Calculated properties

LuAlB$_{2}$O$_{6}$ in R$\bar{3}$ by PET-OMAD-S (machine-learned potential) => lowest q = 0 optical phonon frequency ν$_{opt}$ (minus sign if imaginary) 148.3 cm^-1, directionally averaged lattice thermal conductivity κ$_{L}$ at room temperature 8.879 W/(m·K), lattice contribution to the thermal conductivity normal to the c axis at room temperature 8.924 W/(m·K), c-axis component of the lattice thermal conductivity tensor at room temperature 8.790 W/(m·K), direction-averaged lattice contribution to the thermal conductivity at room temperature with every element isotopically pure 8.940 W/(m·K)
Cd2MgZn3Te6 in P1 by r2SCAN => ε(0) 10.1
Bi2O2Se in I4/mmm, at 10 GPa by PBEsol => cell volume per atom 16.6 Å3/atom; vs observed: Bi2O2Se (I4/mmm) at ambient pressure: volume 18.49 Å³/atom (diffraction)
D022 WNi$_{3}$, under 5 GPa by optB86b-vdW => cell volume per atom 11.5 Å3/atom
MgAgSn in F$\bar{4}$3m by PET-OMat-S (machine-learned potential) => lowest q = 0 optical phonon frequency ν$_{opt}$ (minus sign if imaginary) 127.2 cm^-1
Cs$_{3}$LaSc$_{2}$S$_{6}$ in Cm by r2SCAN => formation energy -2.03 eV atom⁻¹
Zn2Ga2O5 in R3m, +1.5% biaxial strain in the (10-10) plane by HSE06 => lowest q = 0 optical phonon frequency ν$_{opt}$ (minus sign if imaginary) 65.57 cm^-1
BaLaNi$_{2}$Bi$_{2}$ in P$\bar{3}$m1 by r2SCAN => N(E) within ~0.2 eV of E$_{F}$ 0.706 states/eV per atom
cubic germanium monotelluride by PBEsol => cell volume per atom 25.6 Å3/atom; vs observed: volume 26.81 Å³/atom (diffraction)
SrCoCu2O4 in P4/mmm by optB86b-vdW => total magnetic moment per atom 0.20 Bohr magnetons per atom
YRhPdIn in F$\bar{4}$3m by PBEsol => lowest q = 0 optical phonon frequency ν$_{opt}$ (minus sign if imaginary) 101.8 cm^-1
In$_{3}$BP$_{3}$As in R3m by SOGGA => N(E) within ~0.2 eV of E$_{F}$ 0.060 states/eV per atom
Sr$_{3}$PbO$_{4}$ in Amm2 by r2SCAN => formation energy -2.53 eV atom⁻¹
ordered Mg$_{0.8}$Zn$_{0.2}$O in I4/mmm by PBEsol => Debye temperature from elastic wave velocities 803.7 K
YPtAg in Cmcm by vdW-DF-cx => cell volume per atom 19.9 Å3/atom
CaMg2PAs in Cm by rev-vdW-DF2 => cell volume per atom 22.3 Å3/atom